ScCr2AlO6 in R3 | r²SCAN | atomic volume 10 A^3/atom
Ta5V2 in I4/mmm | PBEsol | atomic volume 16 A^3/atom
AlV3 in Cmcm | HSE06 | atomic volume 14 A^3/atom
CaLaLiSSe2 in Cmcm | PBEsol | atomic volume 24 A^3/atom
SrNbS3 in Pm-3m | PBEsol | atomic volume 22 A^3/atom
Ti2V2C3 in R3m, -2% biaxial strain in the (0001) plane | r²SCAN | atomic volume 10 A^3/atom
AlGaZn2La in Imm2 | PBEsol | atomic volume 19 A^3/atom
ordered In0.3Ga0.1Al0.6As0.6Sb0.4 in C2, [100] axis strained uniaxially by -1% | PBEsol | atomic volume 27 A^3/atom
PdV5 in C2/m, -0.75% equibiaxial strain in (001) | PBEsol | atomic volume 13 A^3/atom
Pb3CdSe2Te2 in R3m | SCAN | atomic volume 30 A^3/atom
CsLuZnF6 in P312 | PBEsol | atomic volume 20 A^3/atom
karrooite (magnesium dititanate), -1.6% equibiaxial strain in (010) | GFN1-xTB (tight binding) | atomic volume 10 A^3/atom; vs experimental value: unstrained MgTi2O5 (Cmcm): volume 11.37 Å³/atom (diffraction)
Sn4Rh5CoLa4 in Pm | PBEsol | atomic volume 21 A^3/atom
AlWMo2 in P4/mmm | PBEsol | atomic volume 15 A^3/atom
BeMgSi2As4 in I-4, -2% equibiaxial strain in (001) | mBEEF | atomic volume 21 A^3/atom
Sn2WS2Se4 in P3m1, at p = 3 GPa | rev-vdW-DF2 | atomic volume 22 A^3/atom
GaSb3S3Te3 in Pm | r2SCAN+D3(BJ) | atomic volume 27 A^3/atom
Au2Ru3Sc6 in Immm | PET-OMat-S (machine-learned potential) | atomic volume 19 A^3/atom
AuPd5 in P4/mmm | PBEsol | atomic volume 15 A^3/atom
Zn3Au8 in C2/m | PET-OMat-S (machine-learned potential) | atomic volume 17 A^3/atom
Al6Ir3Co3Ta4 in Fmm2, Fmm2 ordered phase, 50% dissimilar pairs | PBEsol | atomic volume 14 A^3/atom
Fe3Mn in Pmmn | PBEsol | atomic volume 10 A^3/atom
Mg4KPAs2 in P4/mmm | HSE06 | atomic volume 25 A^3/atom
Bi3RuMn in Cmmm | r²SCAN | atomic volume 26 A^3/atom
AlGa2PS3 in Cm | TM | atomic volume 21 A^3/atom
C5H5F3Zr in P21/m, at p = 1.5 GPa | r2SCAN+D3(BJ) | atomic volume 10 A^3/atom
Cr2Sc2CSi2 in C2/m | r²SCAN | atomic volume 14 A^3/atom
Pt6PdTi in C2/m | EAM (force field) | atomic volume 15 A^3/atom
Cu3Ag5 in Amm2, [010] axis strained uniaxially by -1.6% | PBEsol | atomic volume 15 A^3/atom
SnSb2Te4 in R-3m | r2SCAN+rVV10 | atomic volume 33 A^3/atom; vs experimental value: volume 31.94 Å³/atom (diffraction)
RhRuCa2O6 in C2/m | vdW-DF-cx | atomic volume 11 A^3/atom
Mg2Zn3S5 in I-4m2 | PET-OMAD-S (machine-learned potential) | atomic volume 21 A^3/atom